Calculations on Ag3AsSe4 in Pmn2_1, orthorhombic with r²SCAN+D3(BJ) yield a calculated maximum bandgap in the neighbourhood of the Fermi energy of 0.576 eV and a calculated energy gap between occupied and unoccupied states of 0.369 eV.
As measured, undoped Ba2WO5 (Pnma) has a band gap of 3.9 eV (powder, UV-vis diffuse reflectance). With r²SCANh, we obtain for substitutional cerium on the barium site (site 1 of 2) in Ba2WO5 in Pnma, orthorhombic (1 in 8) a calculated maximum bandgap in the neighbourhood of the Fermi energy of 2.275 eV, a calculated energy gap between occupied and unoccupied states of 0.000 eV and a maximum spin magnetic moment on a single atom of 0.991 μ_B.
In the lab, undoped PtS (P42/mmc) shows an optical gap of 1.4 eV (at an unstated temperature, by diffuse reflectance). With DD-RSH-CAM, we obtain for Si substituting for S in PtS in P42/mmc (1 in 16) a calculated maximum bandgap in the neighbourhood of the Fermi energy of 0.619 eV, a calculated energy gap between occupied and unoccupied states of 0.514 eV, a total magnetic moment per cell of 1.99 μ_B and a maximum spin magnetic moment on a single atom of 0.182 μ_B.
When undoped SrCrO4 (P21/c) is measured, the band gap is 2.44 eV (powder, UV-visible diffuse reflectance). With r²SCAN+rVV10, we obtain for Mo substituting for Cr in SrCrO4 in I41/a (1 in 4) a calculated maximum bandgap in the neighbourhood of the Fermi energy of 2.829 eV and a calculated energy gap between occupied and unoccupied states of 2.829 eV.
With HISS, we obtain for a neutral vacant cadmium site (site 2 of 5) in Cd5ZnSTe5 in Pmm2, orthorhombic (24-atom cell) a calculated maximum bandgap in the neighbourhood of the Fermi energy of 1.472 eV and a calculated energy gap between occupied and unoccupied states of 0.000 eV.
Calculations on Ca2Ga2O5 in Ima2, orthorhombic with GW (G0W0 from r²SCAN) yield a calculated maximum bandgap in the neighbourhood of the Fermi energy of 4.344 eV and a calculated energy gap between occupied and unoccupied states of 4.344 eV.
Calculations on Al3As2Sb in P1, triclinic with PBEsol yield a calculated maximum bandgap in the neighbourhood of the Fermi energy of 0.928 eV and a calculated energy gap between occupied and unoccupied states of 0.928 eV.
With r²SCAN+D3(BJ), we obtain for a neutral vacant tellurium site in SrAg2Te2 in I4/mmm, tetragonal (25-atom cell) a calculated maximum bandgap in the neighbourhood of the Fermi energy of 1.282 eV and a calculated energy gap between occupied and unoccupied states of 1.282 eV.
With DD-RSH-CAM, we obtain for Gd substituting for Ag in trigonal silver fulminate (AgNCO) in R-3 (8.33% Gd) a calculated maximum bandgap in the neighbourhood of the Fermi energy of 2.720 eV, a calculated energy gap between occupied and unoccupied states of 2.402 eV, a total magnetic moment per cell of 7 μ_B and a maximum spin magnetic moment on a single atom of 7.032 μ_B.
With HSE06, we obtain for neutral antisite yttrium on the antimony sublattice in K2YSbS4 in P2/m, monoclinic (32-atom cell) a calculated maximum bandgap in the neighbourhood of the Fermi energy of 2.659 eV and a calculated energy gap between occupied and unoccupied states of 2.659 eV.
With HSE06, we obtain for Sb substituting for Cd in K2BaCd2Te4 in P-1 (1 in 6) a calculated maximum bandgap in the neighbourhood of the Fermi energy of 1.062 eV, a calculated energy gap between occupied and unoccupied states of 1.062 eV, a total magnetic moment per cell of 1 μ_B and a maximum spin magnetic moment on a single atom of 0.449 μ_B.
With HSE06, we obtain for substitutional hafnium on the copper site in AgCu2PS4 in Pmn2_1, orthorhombic (25% Hf) a calculated maximum bandgap in the neighbourhood of the Fermi energy of 1.392 eV and a calculated energy gap between occupied and unoccupied states of 0.000 eV.